Calculated properties

[HSE06, as a correction to r2SCAN+rVV10] zinc-blende GeSi, (2 1 0) slab: HSE06 ionisation potential (IP) = 4.83 eV, electron affinity χ calculated with HSE06 = 3.77 eV
[HSE06, as a correction to r2SCAN+rVV10] calcium tantalum oxide (Ca4Ta6O19) [I23], (1 0 0) slab (remark: about 1.0 eV less on a face of like energy): HSE06 ionisation potential (IP) = 8.60 eV, electron affinity χ calculated with HSE06 = 4.27 eV
[HSE06, as a correction to r2SCAN+rVV10] gadolinium tantalum oxide (GdTa3O9) [C2/c], (1 0 1) slab (remark: a learned potential puts a cut that couldn't be used 0.17 J/m² lower): HSE06 ionisation potential (IP) = 8.61 eV, electron affinity χ of the lowest-energy surface calculated with HSE06 = 2.75 eV
[HSE06, as a correction to r2SCAN+rVV10] Na2WO4 [Fd-3m], (100) surface (remark: about 0.7 eV more on a face of like energy): HSE06 ionisation potential (IP) = 7.71 eV, electron affinity χ of the lowest-energy surface calculated with HSE06 = 0.89 eV
[HSE06, as a correction to r2SCAN+rVV10] chalcopyrite lithium aluminum telluride, (1 1 0) slab: HSE06 ionisation potential (IP) = 6.10 eV, electron affinity χ of the lowest-energy surface calculated with HSE06 = 3.16 eV
[HSE06, as a correction to r2SCAN+rVV10] Ruddlesden-Popper K3Zn2F7, (0 0 1) slab: HSE06 ionisation potential (IP) = 6.94 eV, electron affinity χ of the lowest-energy surface calculated with HSE06 = 0.26 eV
[HSE06, as a correction to r2SCAN+rVV10] zinc-blende GaP [F-43m], (110) surface: HSE06 ionisation potential (IP) = 5.74 eV, electron affinity χ of the lowest-energy surface calculated with HSE06 = 3.49 eV; vs observed: ionisation energy 6.01 eV ((110) face), electron affinity 3.74 eV ((110) face, photoemission ionisation energy less the band gap)
[HSE06, as a correction to r2SCAN+rVV10] Ag2SnTeS2 [Imm2], (010) surface: HSE06 ionisation potential (IP) = 5.68 eV, electron affinity χ calculated with HSE06 = 4.74 eV